{"formula": "LiLu2OsO6", "sg": "P21/c, No. 14", "xc": "DFT-r2SCAN", "mean atomic volume [Å³/atom]": 11.0}
{"formula": "Ca2HfZrN4", "sg": "P2/m, No. 10", "xc": "DFT-r2SCAN", "mean atomic volume [Å³/atom]": 13.1}
{"formula": "Y4In3", "sg": "R-3", "xc": "DFT-r2SCAN", "mean atomic volume [Å³/atom]": 27.5}
{"formula": "ScIr3Al2", "sg": "P4/mmm, No. 123", "xc": "DFT-r2SCAN", "mean atomic volume [Å³/atom]": 14.4}
{"formula": "Na3P11", "sg": "Pbcn, No. 60", "xc": "DFT-r2SCAN", "mean atomic volume [Å³/atom]": 23.0, "measured": "volume = 22.77 Å³/atom (diffraction)"}
{"formula": "CaCoC", "sg": "P21/c, No. 14", "xc": "DFT-r2SCAN", "mean atomic volume [Å³/atom]": 14.3}
{"formula": "InSnSb", "sg": "R3m, No. 160", "xc": "r2SCAN+rVV10", "mean atomic volume [Å³/atom]": 29.1}
{"formula": "Tb3DyN4", "sg": "Pm-3m, No. 221", "xc": "DFT-r2SCAN", "mean atomic volume [Å³/atom]": 14.9}
{"formula": "Hf2ZnIn", "sg": "I4/mmm, No. 139", "xc": "DFT-r2SCAN", "mean atomic volume [Å³/atom]": 19.6}
{"formula": "In2TiTa2Se6", "sg": "C2/m, No. 12", "xc": "r2SCAN+rVV10", "mean atomic volume [Å³/atom]": 24.9}
{"formula": "Sc3Zr2Si3", "sg": "P63/mcm, No. 193", "xc": "DFT-r2SCAN", "mean atomic volume [Å³/atom]": 19.6}
{"formula": "MgPd5Zn6", "sg": "Immm, No. 71", "xc": "DFT-r2SCAN", "mean atomic volume [Å³/atom]": 14.3}
{"formula": "TaVSe3", "sg": "C2/m, No. 12", "xc": "r2SCAN+rVV10", "mean atomic volume [Å³/atom]": 21.6}
{"formula": "CaPd9Bi2", "sg": "P4/mmm, No. 123", "xc": "DFT-r2SCAN", "mean atomic volume [Å³/atom]": 17.1}
{"formula": "ZrV4Mo", "sg": "F-43m, No. 216", "xc": "DFT-r2SCAN", "mean atomic volume [Å³/atom]": 15.2}
{"formula": "Ta2NiB3", "sg": "Fmmm", "xc": "DFT-r2SCAN", "mean atomic volume [Å³/atom]": 10.2}
{"formula": "CsMo3O8", "sg": "P-3m1, No. 164", "xc": "r2SCAN+U", "mean atomic volume [Å³/atom]": 19.8}
{"formula": "C15H14ClN3O5", "sg": "P-1, No. 2", "xc": "r2SCAN+rVV10", "mean atomic volume [Å³/atom]": 9.4}
{"formula": "C16H12N6O6", "sg": "P21/c, No. 14", "xc": "r2SCAN+rVV10", "mean atomic volume [Å³/atom]": 9.5}
{"formula": "InGa2Te4", "sg": "P-42m, No. 111", "xc": "r2SCAN+rVV10", "mean atomic volume [Å³/atom]": 32.9}
{"formula": "Fr2PuBr6", "sg": "Fm-3m, No. 225", "xc": "r2SCAN+U", "mean atomic volume [Å³/atom]": 39.9}
{"formula": "Ni2CuGa2", "sg": "P4/mbm, No. 127", "xc": "DFT-r2SCAN", "mean atomic volume [Å³/atom]": 12.4}
{"formula": "CsPbNpCl6", "sg": "Imma, No. 74", "xc": "r2SCAN+U", "mean atomic volume [Å³/atom]": 42.3}
{"formula": "AcAgPb", "sg": "P63mc, No. 186", "xc": "DFT-r2SCAN", "mean atomic volume [Å³/atom]": 30.1}
{"formula": "GaRhF6", "sg": "C2/m", "xc": "r2SCAN+rVV10", "mean atomic volume [Å³/atom]": 11.8}
{"formula": "BaCaGe4", "sg": "Immm", "xc": "DFT-r2SCAN", "mean atomic volume [Å³/atom]": 25.9}
{"formula": "C2H3O7PU", "sg": "P21/c, No. 14", "xc": "r2SCAN+rVV10", "mean atomic volume [Å³/atom]": 11.5}
{"formula": "OsO4 (osmium tetroxide)", "sg": "C2/c, No. 15", "xc": "r2SCAN+rVV10", "mean atomic volume [Å³/atom]": 14.8, "measured": "OsO4 (C2): volume = 16.43 Å³/atom (diffraction)"}
{"formula": "Pr2ReO5", "sg": "I4/m, No. 87", "xc": "DFT-r2SCAN", "mean atomic volume [Å³/atom]": 14.7}
{"formula": "La2Ni2Zn", "sg": "Cmmm", "xc": "DFT-r2SCAN", "mean atomic volume [Å³/atom]": 21.4}
{"formula": "Cu3Ag4", "sg": "I4mm, No. 107", "xc": "DFT-r2SCAN", "mean atomic volume [Å³/atom]": 14.8}
{"formula": "RuIrB2", "sg": "P-6m2, No. 187", "xc": "DFT-r2SCAN", "mean atomic volume [Å³/atom]": 10.4}